DFT results

crystal & symmetry & theory & mean atomic volume [Å³ per atom] & lab value \\
\hline
Ga2Ti3N2 & #164 & r²SCAN & 13 & - \\
PaDyO4 & #141 & r²SCAN & 13 & - \\
Au2OsTa2TiHf2 & #51 & GGA-PBEsol & 17 & - \\
austinite (calcium zinc arsenate hydroxide) & - & r²SCAN & 11 & volume 11.19 Å³/atom (diffraction) \\
Ti3Nd2O9 & #8 & r²SCAN & 12 & - \\
LiBa7Ca8O32 & #1 & PBE0 & 15 & - \\
Gd5Ba2Sb3Te4 & #139 & r²SCAN & 34 & - \\
Nb4Sc4F27 & #2 & r²SCAN & 14 & - \\
K2BaO4 & #12 & HSE & 18 & - \\
ZnNi2Co & #123 & r²SCAN & 11 & - \\
Sr3Th3F16 & P31m & r²SCAN+rVV10 & 14 & - \\
LaCa3AsTe2Se & #160 & r²SCAN+rVV10 & 30 & - \\
CuAgSb2S4 & #26 & r²SCAN+D4 & 22 & - \\
Cs4SnS3H6Se3 & #161 & HSE & 33 & - \\
AlBe4C2N & #156 & r²SCAN & 8 & - \\
Zn3Pt & #139 & r²SCAN & 14 & - \\